Na2ZrCl6 [R-3], sheet, 1 layer by r2SCAN+D3(BJ)-ATM -> cleaving energy 0.15 J/m^2
epsilon-InSe by DD-RSH-CAM -> calculated max. energy gap near EF 1.421 eV, calculated E_LUMO − E_HOMO 1.421 eV; vs experiment: band gap 1.31 eV (4 K, near-band-edge photoluminescence peak)
Ru2O5 [C2/c], C_{O} (site 3 of 3), substitution level 1/20 by LDA (remark: doubtful: it includes the strain energy of another functional's geometry) -> substitution energy 5.40 eV
ScTaN2O [Ima2] by r2SCAN -> hole effective mass (harmonic mean over directions) 0.419 m_0
Ge3Si2 [I-4m2], neutral Ge-on-Si antisite (site 1 of 2), 30-atom cell, Si-rich by r2SCAN -> defect formation energy -0.04 eV
CaHgBr2 [R-3m], (11-20) surface, 4.1 Å film by HISS (remark: doubtful: it includes the strain energy of another functional's geometry) -> E_surf 0.14 J/m^2
Y2Pd2Al [P4/mbm], (100)-oriented surface, 11.1 Å slab by SevenNet-0 (machine-learned potential) -> E_surf 1.00 J/m^2
BaAlBO3F2 [P-62c], Cd_{Al}, substitution level 1/6 by SCAN0 -> calculated max. energy gap near EF 6.425 eV, calculated E_LUMO − E_HOMO 0.000 eV, total spin magnetic moment of the cell 1 μ_B, maximum local spin moment 0.217 μ_B; vs experiment: undoped BaAlBO3F2 (P-62c): optical gap 7.52 eV (UV absorption edge)
Hf3Si2 [P4/mbm], Pd_{Si}, doped with 12.5% palladium by BEEF-vdW -> electronic density of states near the Fermi level (within about 0.4 eV) 0.754 states/eV per atom
In8N3As5 [I-4m2], Sb substituting for As (site 2 of 2), 1 in 10 by r2SCAN -> substitution energy 1.00 eV
MgCuIn4 [I4/mcm], Li_{Mg}, substitution level 1/4 by r2SCAN -> substitution energy -0.47 eV
Nb2CrFe3 [P6_3/mmc], (10-10)-oriented surface, 8.3 Å slab by r2SCAN (remark: doubtful) -> E_vac − EF 4.22 eV
Rb2CaZn2S4 [C2/m] by HSE06 -> calculated bandgap 3.44 eV
Zr2Si [P-62m], (10-10)-oriented surface, 6.3 Å slab by HSE06 -> E_vac − EF 3.72 eV
ZnBi2O4 [C2/m], (010) surface, 6.8 Å film by PBEsol -> ionisation energy 5.49 eV
ScNiSn [P-62m], (10-10)-oriented surface, 12.3 Å slab by r2SCAN+rVV10 -> E_surf 1.80 J/m^2